First-principles data

r2SCAN run on NiIr3Ge4 (space group Pm, #6) finished: net magnetic moment μ = 0.0 μB per atom
r2SCAN run on AgC3ON3 (space group Pbca, #61) finished: bulk modulus B = 20 GPa
r2SCAN run on Lu3InN2 (space group P6_3/mmc, #194), neutral v_N center finished: change in net magnetic moment per vacancy = 0.00 μB
r2SCAN run on CuAsTe (space group Pnma, #62) finished: modulus of elasticity in shear = 23 GPa, Young's modulus E = 62 GPa
r2SCAN run on HfMoN (space group P4/nmm), (001) surface finished: r2SCAN-calculated hydrogen adsorption energy ΔE_H = 0.35 eV, ΔE_ads(OH) at the r²SCAN level = -0.935 eV, r²SCAN adsorption energy difference ΔE_H − ΔE_OH = 1.29 eV
r²SCAN+rVV10 run on Sc4C5 (space group Pbam), (110) surface finished: specific surface energy = 1.6 J/m2
r²SCAN+rVV10 run on RbYTe2 (space group R-3m) finished: volumetric mass density = 4.85 g cm⁻³, energy relative to the most stable decomposition products = -140 meV atom⁻¹, atomization energy per atom = 4.21 eV per atom
r²SCAN+rVV10 run on Ge7OsTe16 (space group I-4, #82) finished: net magnetic moment μ = 0.0 μB per atom
r²SCAN, against HSE06's band edges run on AgGeSiP3 (space group Cm, #8), H_i center finished: E_C − E_D = 0.12 eV, distance of the deepest charge transition level from the closer band edge = 0.12 eV, acceptor CTL w.r.t. VBM = 0.19 eV, formation energy of H_i⁺ at the VBM = 1.34 eV
r2SCAN run on lanthanum yttrium oxide (LaYO3) (space group Ibca, #73) finished: formation energy from the elements = -3.7 eV per atom
r²SCAN+rVV10 run on In31WTe16S32 (space group Cm, #8), (11-1) facet (remark: perhaps lowered by a distortion) finished: specific surface energy = 0.5 J/m2
r²SCAN+rVV10 run on RbCeTe2 (space group R-3m, #166) finished: formation energy from the elements = -1.7 eV per atom
r²SCAN+rVV10 run on Zr3BeP2 (space group Pnma, #62), (001) facet finished: electron work function = 4.1 eV
r2SCAN run on Fe4CoAl2 (space group R-3m, #166), (0001) facet finished: electron work function = 4.3 eV
r2SCAN run on maricite-type AgMgVO4 finished: mean atomic volume = 12 Å3/atom
r2SCAN run on HfZrN2 (space group R-3m, #166), (10-14) facet finished: r2SCAN-calculated fluorine adsorption energy ΔE_F = -2.588 eV
r2SCAN run on LiPb2NiO6 (space group P1, #1) finished: bulk modulus B = 103 GPa
r2SCAN run on Pb2CrO5 (space group C2/m) finished: formation energy from the elements = -1.7 eV per atom [measured: formation enthalpy = -1172 kJ/mol (298.15 K, acid solution calorimetry)]
HSE06 run on wolframite-type ScTaO4 (space group P2/c) finished: theoretical min. direct gap = 5.81 eV
r²SCAN+rVV10 run on chalcopyrite LISe (space group I-42d, #122) finished: formation energy from the elements = -1.0 eV per atom
r2SCAN run on LiFeP (space group P4/nmm, #129) finished: elongation of the equilibrium morphology = 1, flatness of the crystal's equilibrium form = 2.42, Wulff area ratio A_{hkl}/A_total for the dominant form = 46 %, Wulff-averaged surface energy = 0.77 J/m2, formation energy of a 5 nm nanoparticle = -0.499 eV per atom, particle sphericity from the Wulff construction = 0.82
r2SCAN run on Rh2SnBi (space group P-6m2, #187), (10-10) facet finished: specific surface energy = 1.1 J/m2
the study of doping limits (r²SCAN, against HSE06's band edges) run on HfTeO5 (space group P2_1/c, #14) finished: Fermi-level limit for hole doping, measured upward from the top of the valence band = 1.34 eV
PBEsol run on Co7Pt (space group Fm-3m, #225) finished: bulk modulus B = 241 GPa
r2SCAN run on La3Ru8B6 (space group Fmmm), (111) surface finished: specific surface energy = 1.9 J/m2
r2SCAN run on HfMoSi (space group Pnma, #62), (101) facet finished: r2SCAN molecular adsorption energy of NH3 = -1.37 eV
G₀W₀@r²SCAN (with r²SCAN's spin-orbit coupling added) run on In2Se2S (space group I41md) finished: theoretical G0W0+SOC direct band gap = 2.81 eV, theoretical E_g,dir − E_g (G0W0+SOC) = 0.00 eV
r²SCAN+U run on Ni8ScB15O32 (space group P1, #1) finished: formation energy from the elements = -2.3 eV per atom
HSE06 run on Sr10O(PO4)6 (space group P3, #143) finished: mean atomic volume = 15 Å3/atom
PBEsol run on Nb3Cu2 (space group I4/mmm), (105) surface finished: specific surface energy = 2.3 J/m2
r²SCAN+rVV10 run on Cs2Hg2NiBr8 (space group C2/m, #12) finished: volumetric mass density = 5.36 g cm⁻³, energy relative to the most stable decomposition products = 72 meV atom⁻¹, atomization energy per atom = 2.53 eV per atom
r2SCAN run on BaPdZn (space group P6_3/mmc, #194), (0001) facet finished: specific surface energy = 0.8 J/m2